First-principles data

crystal & symmetry & case & theory & remark & result & measured \\
\hline
Er2(CN2)NBr & Cmmm & - & r2SCAN+rVV10 & - & volume 15.4 Å³ per atom & - \\
HfZr3BN3 (100) & Pm-3m & - & the study of adsorption in BEEF-vdW (on RPBE's structures) & - & spread of the adsorption energy of H over BEEF-vdW's ensemble 0.07 eV; spread of the adsorption energy of OH over BEEF-vdW's ensemble 0.30 eV; spread of the adsorption energy of H less that of OH over BEEF-vdW's ensemble 0.27 eV & - \\
ZrFe6Al6 & Immm & - & r²SCAN & - & energy of formation -0.35 eV per atom & - \\
ScAl3N4 & Cm & - & HSE & - & net moment 0.00 μB per atom & - \\
Zr2Rh & I4/mcm & - & r²SCAN & - & density 7.95 g/cm³; energy above competing phases 7 meV/atom; cohesive energy 6.19 eV/atom; states at Fermi level 1.35 per eV per atom & - \\
BaGaGe (10-14) & P63/mmc & - & RPBE & - & adsorption energy of H by RPBE -0.13 eV; adsorption energy of OH by RPBE -0.94 eV; adsorption energy of H less that of OH by RPBE 0.82 eV & - \\
Ca3AsP & P21/c & - & r2SCAN+rVV10 & - & density 2.85 g/cm³; energy above competing phases 36 meV/atom; cohesive energy 3.97 eV/atom & - \\
W3MoSe8 & P-6m2 & start: r²SCAN, carriers: holes & G0W0 from r2SCAN & - & hole mass by G0W0, in the lightest direction 0.63 mₑ; hole mass by G0W0, in the heaviest direction 5.36 mₑ; assured density-of-states mass of the holes by G0W0 0.91 mₑ; complexity factor of the holes by G0W0 1.3; assured complexity factor of the holes by G0W0 0.8 & - \\
Sb4Se3 (0001) & R-3m & - & r2SCAN+D4 & - & surface energy 0.16 J/m² & - \\
Ca2InPN4 & Pmn21 & - & a calculation of effective masses (r2SCAN on HSE06's structure, without spin-orbit coupling) & - & distance from the electrons' edge to the other spin's 0.00 eV; electrons' distance to the next band at their edge 1.45 eV; holes' least distance to the next band, among the states near their edge 0.01 eV; hole mass in the lightest direction 1.71 mₑ; hole mass in the heaviest direction 10.88 mₑ; distance from the holes' edge to the other spin's 0.00 eV & - \\
Ag2MgGeTe4 & I-4 & neutral tellurium vacancy (V_Te), under tellurium-rich conditions & r2SCAN+rVV10 & - & defect formation energy 1.90 eV & - \\
V3AsTe3 & P63/m & - & r²SCAN & - & bulk modulus 43 GPa & - \\
NdZnPO & R-3m & - & r2SCAN+rVV10 & 4f moments left out & net moment 0.00 μB per atom & saturation moment per atom 0.42 μB (trigonal rhombohedral bilayer triangular lattice, single crystal, in a saturating field, magnetization) \\
Ca2Mg2Al15 & R-3m & - & r²SCAN & - & net moment 0.00 μB per atom & - \\
Mg6AuIn3 & P4/mmm & - & r²SCAN & - & energy of formation -0.20 eV per atom & - \\
Nb5Cu4Si4 & I4/m & - & DFT-LDA & - & shear modulus 111 GPa; Young's modulus 282 GPa & - \\